Computed values

1. HfSTe (space group P3m1), nanosheet, 2 layers thick: LDA (remark: doubtful) work function 5.16 eV
2. Zr2Rh (space group I4/mcm), (101) surface, 4.2 Å film: r2SCAN work function 3.61 eV
3. NaMnP (space group P4/nmm), (100) slab, 11.1-Å-thick slab: PBE work function 3.23 eV
4. TaN, slab model of the (11-20) surface, thickness ≈ 7 Å, V substituted for the outermost Ta: LDA (remark: doubtful) work function 4.39 eV
5. RhNiAl2 (space group P4/mmm), (110) slab, 4.2-Å-thick slab: PBE work function 4.77 eV
6. Cu, (110) slab, 7.6-Å-thick slab: PBEsol work function 4.55 eV [experiment: work function 4.48 eV (single crystal, (110) face, photoelectric yield)]
7. WMoSi4 (space group Cmmm), (010) slab, 7.8-Å-thick slab: r2SCAN+rVV10 work function 4.62 eV
8. Ti2Sn2MoSe10 (space group C2), sheet, 2 layers: LDA (remark: doubtful: the cells may differ in a second way, such as a distortion that only some of them made, so their differences needn't come from the stated change) work function 5.57 eV
9. ZnPtAs2 (space group R3m), (11-20) slab, 8.2-Å-thick slab: PBE work function 4.83 eV
10. FeCoNi2 (space group Pmmm), (110) slab, 8.0-Å-thick slab: r2SCAN work function 5.03 eV
11. NbMoS3Se, Cl substituting for S (site 1 of 3) in a sheet, 16.7% Cl: PBE work function 5.53 eV
12. WNbSi4, slab model of the (001) surface, thickness ≈ 12 Å, As substituted for the outermost Si: SCAN work function 4.83 eV